DFT results

compound  space group  system  method  remark  result
LiCa3YMg3SeS7  R3m  -  DD-r²SCANH with spin-orbit coupling  -  E_g^dir − E_g (DD-r2SCANH) 0.00 eV
SrCaW2O8  I-4  -  a hybrid's calculation of manganese's light (HSE06 ΔSCF on r²SCAN+U's structure, scaled to measurement)  -  photon energy of Mn(II) emission 2.28 eV
Ni3Os2Al6  Immm  (011)-oriented surface, nonmagnetic calculation  r2SCAN  -  γ_surf 2.02 J/m²
C14 LuTc2  -  -  r2SCAN  -  magnetic moment per atom 0.00 μB/atom
Fe2NiSi3  Cmmm  (100)-oriented surface  r2SCAN  -  γ_surf 1.37 J/m²
BaIrAs3  I4mm  -  r2SCAN  -  B_0 94 GPa
Rb31Ga(BF4)2Br24Cl6  R3m  -  r²SCAN+rVV10  -  E_ST (hole) 1.76 eV; hole polaron level depth (ε_pol − E_VBM) 3.27 eV
Pt8Zn  P-3m1  -  r2SCAN  -  theoretical density 19.91 g/cc; E_compound − E_competing phases 0 meV atom⁻¹; cohesive energy E_c 5.40 eV atom⁻¹; electronic DOS g(E_F) 1.25 per eV per atom
Cd5(SH)2S3BrCl  Cmc21  -  HSE06+D3  -  theoretical smallest valence-to-conduction band separation at the same k-point 2.88 eV; theoretical band-gap energy (incl. SOC) 2.87 eV; theoretical density 4.21 g/cc; E_compound − E_competing phases 22 meV atom⁻¹
Co12Ni9Te4  P4mm  -  r2SCAN  the magnetic order is undecided  magnetic moment per atom 1.09 μB/atom
FeAlSi  Fdd2  -  r2SCAN  -  B_0 176 GPa
SrHg2In  Cmcm  -  r²SCAN+rVV10  -  volume 26.7 A^3/atom
Na2CaSiO4  P213  (111)-oriented surface  r2SCAN  -  γ_surf 0.66 J/m²
NiGaSi  P4/nmm  (101)-oriented surface  RPBE  -  E_ads of OH (RPBE) -0.69 eV
Zn4B6O12Te  I-43m  -  r2SCAN  -  theoretical density 4.61 g/cc; E_compound − E_competing phases 1 meV atom⁻¹; cohesive energy E_c 5.65 eV atom⁻¹
Sc3Ta2InB8Sb  P3m1  -  r2SCAN  -  volume 12.2 A^3/atom